Calculated properties

With GGA-PBEsol, we obtain for tetragonal FeBi2 [I4/mcm, No. 140] an electronic DOS in a window of about ±0.2 eV centered on the Fermi energy of 0.941 states/eV per atom, a degree of spin polarisation around E_F of -60.49 %, a VRH shear modulus G of 26.46 GPa, a Young's modulus (Voigt–Reuss–Hill average) of 71.32 GPa, an elastic constant C11 of 117.0 GPa and an elastic constant C12 of 48.81 GPa.
With DD-r2SCANH, we obtain for neutral V(Cu) in orthorhombic CsCuSe4 [P212121, No. 19] (supercell of 48 atoms) a theoretical largest gap near E_F of 0.721 eV and a maximum site-projected spin moment of 0.096 Bohr magnetons.
Calculations on Se(S) in rhombohedral V2CS2 [R-3m, No. 166] (1/14 substitution) with rVV10 yield an electronic DOS in a window of about ±0.4 eV centered on the Fermi energy of 0.405 states/eV per atom.
Calculations on LN-type ZnTiO3 with rigid-ion Morse (force field) yield a bulk modulus of 203 GPa.
Calculations on a (100)-cut slab of Zn2Ge3O8 (thickness ≈ 10 Å, indices referred to the ordered cell, Mg substituted for the outermost Zn) with HSE12s yield an E_vac − E_VBM of 6.88 eV.
Calculations on the (11-20) surface of TiNbCAs [P-3m1] (6.5 Å film) with r²SCAN yield an electronic DOS in a window of about ±0.2 eV centered on the Fermi energy of 0.410 states/eV per atom.
With r²SCAN, we obtain for Br substituting for Te in La6RhTe2 [P-62m] (25% Br) a unit-cell edge length a of 8.870 Å, a c of 4.024 Å, an average of the 9 shortest interatomic distances from the doping site of 3.382 Å and a relative change in mean atomic volume of -1.244 %.
Calculations on a (11-20)-oriented rhombohedral CoCu6Al surface [R-3m, No. 166] (film thickness 10.1 Å) with HSE yield a theoretical energy band gap of 0.00 eV.
With r²SCAN, we obtain for vanadium substituting for chromium in cubic Ti2CrIr [Fm-3m, No. 225] (25% V doping) a unit-cell edge length a of 6.155 Å, an average of the 8 shortest interatomic distances from the doping site of 2.686 Å and a relative change in mean atomic volume of 1.058 %.
With GGA-PBEsol, we obtain for a neutral Ti vacancy (next to 8 Al and 4 Ti) in Ti3AgAl4 [P2/m] (32-atom cell) an electronic DOS in a window of about ±0.4 eV centered on the Fermi energy of 0.727 states/eV per atom.
Calculations on Ta(U) in cubic Cs2UBr6 [Fm-3m, No. 225] (1/4 substitution) with Hartree-Fock yield a net spin magnetization integrated over the cell of 7 Bohr magnetons and a maximum site-projected spin moment of 2.029 Bohr magnetons.
With GGA-PBEsol, we obtain for a (11-20)-oriented 3R-CaGe2 surface (film thickness 9.9 Å) an electronic DOS in a window of about ±0.2 eV centered on the Fermi energy of 0.552 states/eV per atom.
Calculations on neutral V(Y) in cubic KYRuH6 [F-43m, No. 216] (supercell of 72 atoms) with DD-r2SCANH (remark: doubtful) yield a theoretical largest gap near E_F of 1.505 eV.
With SCAN, we obtain for orthorhombic MoPO4 [Cmcm, No. 63] (remark: not the ground state) a maximum site-projected spin moment of 2.568 Bohr magnetons.
Calculations on a (110)-oriented tetragonal Ir5Pt surface [P4/mmm, No. 123] (film thickness 3.8 Å) with N12 (remark: doubtful) yield an electronic DOS in a window of about ±0.2 eV centered on the Fermi energy of 1.928 states/eV per atom.
Calculations on Pt3Ga [I4/mcm] with r²SCAN yield a volume per atom of 15.0 A^3/atom. Experiment gives Pt3Ga (P4/mbm) a volume of 14.76 Å³/atom (diffraction).